Mg3B3C3Bi in R3 was studied in r²SCAN, where its net spin moment equals 0.00 μB/atom. Within r²SCAN, ordered Cd0.5Zn0.5I2 in P-43n is found to have a cell volume per atom of 53.1 Å3/atom. Mg5SeS4 in R3m was studied in HSE06, where its cell volume per atom equals 23.4 Å3/atom. Within r²SCAN, Cl4 Mg1 Na1 Rb1 in Pmc21 is found to have a modulus of elasticity in shear of 15 GPa and an E-modulus of 38 GPa. Within r2SCAN+U, quasi-harmonic to first order, O6 Pt2 Ti1 in Pbcn is found to have an orientation-averaged CLTE at 300 K calculated with r²SCAN+U of 4.9 10⁻⁶/K, an average linear CTE (300–1000 K, r2SCAN+U) of 6.3 10⁻⁶/K, a Grüneisen γ (r²SCAN+U, 300 K) of 1.21 and a product of volumetric thermal expansion coefficient and isothermal bulk modulus at 300 K (r2SCAN+U) of 3.35 MPa/K. Within r²SCAN, Cu3In2GaSe6 in C2 is found to have a lattice contribution to the thermal conductivity at 300 K, maximized over direction (Boltzmann equation, r2SCAN functional) of 5.76 W/m-K. Within r²SCAN, zinc blende Sn0.5Si0.5 is found to have a density of 4.48 g/cm³, a decomposition energy ΔE_d (compound minus competing phases) of 149 meV per atom and an energy of cohesion of 3.81 eV/atom. Cr1 Mn1 Si4 in P6222 was studied in r²SCAN (remark: the magnetic order is undecided), where its net spin moment equals 0.17 μB/atom. Al3 Ge2 Re1 Ru2 in P4/mmm (gap: HSE06, wavelength: 193, period: 100, width: 30, height: 150) was studied in r2SCAN, with independent particles, where its film refractive index at 193 nm equals 2.58 and its extinction coefficient k of the film at 193 nm equals 2.81. Within HSE06, As2 I2 Sn1 Zn2 in P-4m2 is found to have an assured electron Fermi-surface complexity factor N_v*K* at the HSE06 level of 0.9, an assured HSE06 electron DOS effective mass of 0.19 m₀, a smallest HSE06 direct gap between the first and second conduction bands near the band edge (up to 5 eV) of 0.35 eV and an average effective mass of the heavier carrier (HSE06) of 0.84 m₀. Cd1 Te2 in R-3m was studied in HSE06, where its calculated bandgap energy equals 0.00 eV. Experimentally, Cd1 Te2 (Pa-3) has a band gap of 1.08 eV (film, indirect gap). Within r²SCAN, a (1 0 0) slab of Ga4 Mg2 Sn1 in I4/mmm is found to have a work function of 4.34 eV. Within HSE06, YbTe in P63/mmc is found to have a calculated bandgap energy of 1.35 eV. Experimentally, YbTe (Fm-3m) has an optical gap of 1.8 eV (optical absorption). Within r2SCAN+rVV10, PH4Br (phosphonium bromide) in P4/nmm is found to have a density of 2.50 g/cm³, a decomposition energy ΔE_d (compound minus competing phases) of -123 meV per atom and an energy of cohesion of 2.62 eV/atom. Measurements on it find a density of 2.38 g/cm³. Hf3 O8 Si1 in C2 was studied in r²SCAN, where its net spin moment equals 0.00 μB/atom. orthorhombic lanthanum gallate in Pnma was studied in r²SCAN, where its density equals 7.21 g/cm³, its decomposition energy ΔE_d (compound minus competing phases) equals -16 meV per atom and its energy of cohesion equals 6.02 eV/atom. Measurements on LaGaO3 (Pnma) find a density of 7.208 g/cm³ (perovskite, from unit-cell volume). O9 Ta2 V4 in P-3c1 was studied in r2SCAN+U with independent particles and r2SCAN+U's gap, where its variation of the optical absorption onset with polarisation equals 0.05 eV, its ion-clamped dielectric constant within the independent-particle approximation (IPA) equals 6.57, its linear absorption coefficient at a wavelength of 589 nm equals 22.18 per μm and its photovoltaic efficiency limit for an absorber thickness of 50 nm equals 21.3 %. Within r²SCAN, a (1 1 0) slab of B3 Be1 Mn4 in Imm2 is found to have an E_surf of 2.47 J m⁻². KDyTe2 in R-3m was studied in HSE06 (remark: 4f levels left out), where its calculated bandgap energy equals 1.91 eV. Rb2 Te2 in Pbam was studied in r2SCAN+rVV10, where its density equals 4.57 g/cm³, its decomposition energy ΔE_d (compound minus competing phases) equals 17 meV per atom and its energy of cohesion equals 2.68 eV/atom. Al1 As2 Li3 in I-42d was studied in r²SCAN, where its net spin moment equals 0.00 μB/atom. Within HSE06, Mg1 Na2 Nb4 O8 in P2/c is found to have a calculated lowest direct bandgap of 2.44 eV, a density of 5.78 g/cm³ and a decomposition energy ΔE_d (compound minus competing phases) of 3 meV per atom. PbCdF6 in R-3 was studied in DD-r2SCANH with spin-orbit coupling, where its DD-r2SCANH minimum direct gap minus fundamental gap equals 0.00 eV. MgGa2As2Se4 in R-3m was studied in r2SCAN with spin-orbit coupling, where its E_inv (r2SCAN, negative for inverted bands) equals 0.27 eV.